Computed values

B3LYP predicts that tetragonal copper mercury tin telluride (Cu2HgSnTe4) (space group I-42m) has a calculated widest gap near the Fermi level of 0.551 eV and a calculated gap between filled and empty levels of 0.551 eV.
In the lab, BaTiO3 (P4mm) shows a band gap of 3.1 eV (undoped, approximate). HSE06 gives an Ir substitutional on Ti (Ir_Ti) in orthorhombic barium titanium oxide (BaTiO3) (space group Amm2) (with 12.5% iridium) (remark: doubtful) a calculated widest gap near the Fermi level of 1.117 eV.
r2SCAN gives rhombohedral InHgPSe (space group R3m) a calculated widest gap near the Fermi level of 0.227 eV and a calculated gap between filled and empty levels of 0.227 eV.
HSE06 gives a neutral vacancy on the O sublattice (V_O) (site 7 of 9) in trigonal lanthanum lutetium oxide (La5LuO9) (space group P3m1) (45-atom supercell) a calculated widest gap near the Fermi level of 4.233 eV and a calculated gap between filled and empty levels of 1.040 eV.
HSE06 predicts that a Zr substitutional on Hf (Zr_Hf) in monoclinic magnesium hafnium titanium nitride (Mg2HfTiN4) (space group P2/m) (1/4 substitution) has a calculated widest gap near the Fermi level of 1.583 eV and a calculated gap between filled and empty levels of 1.583 eV.
LDA gives Mg5ZnO6 (space group R32) a calculated widest gap near the Fermi level of 2.725 eV and a calculated gap between filled and empty levels of 2.725 eV.
PBE0-1/3 gives a neutral As-on-P antisite defect (As_P) in tetragonal In4PAs2Sb (space group P-42m) (32-atom supercell) a calculated widest gap near the Fermi level of 1.310 eV and a calculated gap between filled and empty levels of 1.310 eV.
DD-RSH-CAM predicts that trigonal Zr2HfS4Se2 (space group P3m1) has a calculated widest gap near the Fermi level of 1.355 eV and a calculated gap between filled and empty levels of 1.355 eV.
HSE06 predicts that a neutral Se vacancy (site 3 of 3) in Pb8Se3Te5 (space group Pmm2) (32-atom cell) has a calculated widest gap near the Fermi level of 0.506 eV.
r2SCAN+D3(BJ) gives a Ge substitutional on As (Ge_As) in monoclinic AsOF (space group P2_1/c) (1/8 substitution) a calculated widest gap near the Fermi level of 2.545 eV and a calculated gap between filled and empty levels of 1.559 eV.
HSE06 gives a Ge substitutional on P (Ge_P) (site 1 of 2) in trigonal Ga3PAsSb (space group P3m1) (1/8 substitution) a calculated widest gap near the Fermi level of 0.361 eV and a calculated gap between filled and empty levels of 0.000 eV.
MS2 predicts that monoclinic potassium barium bismuth hydride (K2BaBiH) (space group P2/m) has a calculated widest gap near the Fermi level of 0.577 eV and a calculated gap between filled and empty levels of 0.577 eV.
B3LYP predicts that a neutral Si vacancy in GeSiO4 (space group P-421m) (24-atom cell) (remark: doubtful: the moment doesn't fit the electron count, so bands are partly filled on this k-mesh) has a calculated widest gap near the Fermi level of 3.513 eV, a calculated gap between filled and empty levels of 0.000 eV, a net spin moment of the cell of 3.75 μB and a largest spin moment on one atom of 0.566 μB.
HSE06 predicts that a Sb substitutional on Bi (Sb_Bi) in cubic Ga4As3Bi (space group P-43m) (1/4 substitution) has a calculated widest gap near the Fermi level of 0.401 eV and a calculated gap between filled and empty levels of 0.401 eV.
As measured, Mg0.25Zn0.75O (alloy, wurtzite, P63mc) has a band gap of 3.8 eV (film, 300 K, optical absorption). HSE06 predicts that monoclinic magnesium zinc oxide (MgZn3O4) (space group Cc) has a calculated widest gap near the Fermi level of 3.114 eV and a calculated gap between filled and empty levels of 3.114 eV.
r2SCAN gives a neutral Se vacancy (site 3 of 3) in Ba2Se3S (space group P1) (36-atom cell) a calculated widest gap near the Fermi level of 1.142 eV and a calculated gap between filled and empty levels of 1.142 eV.
LDA gives Te substituting for Fe in rhombohedral BiFeO3 (space group R3c) (1 in 8) (remark: doubtful: the moment doesn't fit the electron count, so bands are partly filled on this k-mesh) a calculated widest gap near the Fermi level of 0.546 eV and a calculated gap between filled and empty levels of 0.000 eV.
Experimentally, undoped ZnNa2Ge2S6 (Cc) has a band gap of 3.25 eV. r2SCAN gives a Pb substitutional on Na (Pb_Na) (6-fold site) in monoclinic ZnNa2Ge2S6 (space group Cc) (1/8 substitution) a calculated widest gap near the Fermi level of 2.363 eV and a calculated gap between filled and empty levels of 0.000 eV.
GW (G₀W₀@r2SCAN) predicts that a B substitutional on C (B_C) in monoclinic TiC2O6 (space group P2_1/c) (with 25% boron) (remark: doubtful) has a calculated widest gap near the Fermi level of 2.644 eV.
HSE06 gives a neutral vacancy on the Cd sublattice (V_Cd) (site 3 of 3) in orthorhombic ZnCd3Se3Te (space group Pmm2) (32-atom supercell) (remark: doubtful: the run may have ended in a false, metastable or unconverged electronic or spin state) a calculated widest gap near the Fermi level of 1.526 eV, a calculated gap between filled and empty levels of 0.000 eV, a net spin moment of the cell of 0.010 μB and a largest spin moment on one atom of 0.035 μB.
r2SCAN predicts that Cl substituting for O in Ni2SiO4 (space group Fd-3m) (1 in 16) has a calculated widest gap near the Fermi level of 1.867 eV and a calculated gap between filled and empty levels of 0.000 eV.
In the lab, CuSbS2 (Pnma) shows a band gap of 1.5 eV (direct, p-type). r2SCAN gives chalcostibite CuSbS2 (space group Pnma) a calculated widest gap near the Fermi level of 0.961 eV and a calculated gap between filled and empty levels of 0.961 eV.
HSE06 gives Sb substituting for V in TiVO4 (space group Pca21) (1 in 8) (remark: doubtful: the cells may differ in a second way, such as a distortion that only some of them made, so their differences needn't come from the stated change) a calculated widest gap near the Fermi level of 1.903 eV and a calculated gap between filled and empty levels of 1.903 eV.
In the lab, MgCaLiSiN3 (C2/m) shows a band gap of 4.6 eV (powder, doped, UV/vis reflectance edge). HSE06 gives a C substitutional on N (C_N) (4-fold site) in monoclinic MgCaLiSiN3 (space group C2/m) (1/12 substitution) a calculated widest gap near the Fermi level of 2.221 eV, a calculated gap between filled and empty levels of 1.519 eV, a net spin moment of the cell of 1 μB and a largest spin moment on one atom of 0.386 μB.
In the lab, undoped WNiO4 (wolframite, P2/c) shows a band gap of 2.97 eV. HSE06 predicts that a Ce substitutional on W (Ce_W) in wolframite WNiO4 (1/4 substitution) (remark: not the ground state) has a calculated widest gap near the Fermi level of 0.872 eV, a calculated gap between filled and empty levels of 0.000 eV, a net spin moment of the cell of 6 μB and a largest spin moment on one atom of 1.685 μB.
Measurements on undoped VLuO4 (I41/amd) find a band gap of 3.76 eV (optical absorption). WC gives a Ge substitutional on O (Ge_O) in scheelite VLuO4 (1/16 substitution) a calculated widest gap near the Fermi level of 1.439 eV and a calculated gap between filled and empty levels of 0.168 eV.
optB86b-vdW gives lithium niobate-type ZnGeO3 a calculated widest gap near the Fermi level of 1.844 eV and a calculated gap between filled and empty levels of 1.844 eV.
HSE06 predicts that monoclinic cesium potassium oxide (CsKO2) (space group C2/c) has a calculated widest gap near the Fermi level of 3.546 eV and a calculated gap between filled and empty levels of 3.546 eV.
HSE06 gives KHSeO3 (space group P-1) a calculated widest gap near the Fermi level of 5.847 eV and a calculated gap between filled and empty levels of 5.847 eV.
r2SCAN0 predicts that monoclinic Sn4Ge4SSe7 (space group Pm) has a calculated widest gap near the Fermi level of 1.785 eV and a calculated gap between filled and empty levels of 1.785 eV.
HSE06+D3(BJ) predicts that a Te substitutional on S (Te_S) in monoclinic AlSCl (space group C2/m) (1/12 substitution) has a calculated widest gap near the Fermi level of 4.449 eV and a calculated gap between filled and empty levels of 4.449 eV.
HSE06 predicts that a Cu substitutional on Fe (Cu_Fe) in monoclinic FeB2O4 (space group C2/c) (1/4 substitution) (remark: not the ground state; doubtful) has a calculated widest gap near the Fermi level of 1.767 eV.